Calculated properties

stannite Cu$_2$ZnSiS$_4$ (space group I$\bar{4}$2m) was studied in PBEsol0, where its calculated band gap equals 3.4 eV. Experiment gives Cu2ZnSiS4 (α) a band gap of 3.0 eV (approximate value).
Within HSE06, H$_4$MnO$_2$BrCl (space group Cm) is found to have a calculated band gap of 4.7 eV.
Within PBEsol, CoF$_2$ (space group P4$_2$/mnm) (+1.6% biaxial strain in (001), no Poisson relaxation) (remark: doubtful: the gap is so narrow that the bands may be crossed or inverted) is found to have a calculated band gap of 0.1 eV.
Within PBE, Li$_2$NbAsO$_6$ (space group R$\bar{3}$) is found to have a calculated band gap of 2.4 eV.
Ga$_2$PAs (space group P3m1) (applied [11$\bar{2}$0]–[1$\bar{1}$00] shear of +4.5%) was studied in GW (G₀W₀@PBEsol), where its calculated band gap equals 1.3 eV. When unstrained GaP0.5As0.5 (alloy, F-43m) is measured, the band gap is 2.05 eV.
Within HSE06@PBE, KBiO$_2$ (space group R$\bar{3}$m) (pressure: 10 GPa) is found to have a calculated band gap of 2.0 eV.
ZrTiS$_4$ (space group P$\bar{4}$m2) was studied in HSE06+D3(BJ), where its calculated band gap equals 1.1 eV.
Within revPBE, ZnCl2 (space group Pnnm) is found to have a calculated band gap of 3.4 eV.
MgCdSSe (space group Pmm2) (-1% biaxial strain in the (001) plane) was studied in HSE06, where its calculated band gap equals 2.7 eV.
Within LDA, PbRu$_3$O$_8$ (space group Cmmm) is found to have a calculated band gap of 0.0 eV.
Within HSE06, polar orthorhombic ZrO$_2$ (+2% biaxial strain in (100), no Poisson relaxation) is found to have a calculated band gap of 5.4 eV. In experiments on unstrained ZrO2 (phase not stated), the band gap is 5.8 eV.
Within PBEsol, Ba$_2$CaTi$_3$O$_9$ (space group Amm2) is found to have a calculated band gap of 2.2 eV.
rock salt LaAs (space group Fm$\bar{3}$m) was studied in PBEsol, where its calculated band gap equals 0.0 eV.
Pt$_2$Hg$_3$Sn (space group R3m) (in the Pt$_2$In$_3$Sn lattice) was studied in optB88-vdW, where its calculated band gap equals 0.0 eV.
Pb$_2$Hg$_2$S$_3$Se (space group P3m1) (pressure: 4.5 GPa) was studied in HSE06@PBE (remark: doubtful: the step to a band edge, which was taken from another method's bands, may not hold here), where its calculated band gap equals 1.2 eV.
Within LDA, CoV$_2$Se$_4$ (space group C2/m) (+2% [100] uniaxial strain) is found to have a calculated band gap of 0.0 eV.
Within LDA, Hf$_2$Zr$_2$Ti$_3$N$_7$ (space group R3m) is found to have a calculated band gap of 0.0 eV.
Within PBEsol, Ga$_3$Zn (space group Pm$\bar{3}$m) (in the Au$_3$Zn lattice) is found to have a calculated band gap of 0.0 eV.
AlN (space group P6$_3$/mmc) was studied in HSE06@PBE, where its calculated band gap equals 2.9 eV. Experimentally, AlN (P63mc) has a band gap of 6.23 eV (300 K).
B$_2$NSb (space group P3m1) (in the B$_2$NAs lattice) was studied in HSE06, where its calculated band gap equals 0.0 eV.
Within r2SCAN+rVV10+SOC, InS (space group P6$_3$/mmc) (in the InSe lattice) is found to have a calculated band gap of 0.9 eV. In experiments on unstrained InS (Pnnm), the band gap is 1.9 eV (single crystal, 300 K, optical measurements).
MgCdTe$_2$ (space group R3m) was studied in PBEsol, where its calculated band gap equals 1.4 eV.
Within PBE, hollandite KRu$_4$O$_8$ (+0.5% [001] uniaxial strain) is found to have a calculated band gap of 0.0 eV.
AlTaO$_4$ (space group Cmmm) was studied in PBE0@PBE, where its calculated band gap equals 4.5 eV.
TiSiO$_4$ (space group P2) (+1.6% [010] uniaxial strain) was studied in HSE06, where its calculated band gap equals 5.7 eV.
L12 AuCu3 (space group Pm-3m) was studied in PBEsol, where its calculated band gap equals 0.0 eV. Experiment gives AuCu3 (Pm-3m) a band gap of 0 eV (a metal, no gap).
An ultrathin sheet of NbCoTe$_2$ (in-plane strain: +2%, biaxial) was studied in PBE, where its calculated band gap equals 0.0 eV.
Within PBEsol, La$_2$Ti$_2$O$_7$ pyrochlore (+1% [110] uniaxial strain) is found to have a calculated band gap of 2.9 eV. When unstrained La2Ti2O7 (monoclinic perovskite, P21) is measured, the band gap is 3.8 eV.
Within LAK, Ti$_3$SiO$_8$ (space group P2/m) (-2.4% biaxial strain parallel to (001)) is found to have a calculated band gap of 2.2 eV.
Within LDA, TaNbN$_2$ (space group C2) is found to have a calculated band gap of 0.5 eV.
NaAgClI (space group P4/mmm) was studied in PBE, where its calculated band gap equals 0.7 eV.
Within GLLB-SC, W3MoSe6Te2 (space group Pm) (-2.4% biaxial strain in the (001) plane) is found to have a calculated band gap of 1.2 eV.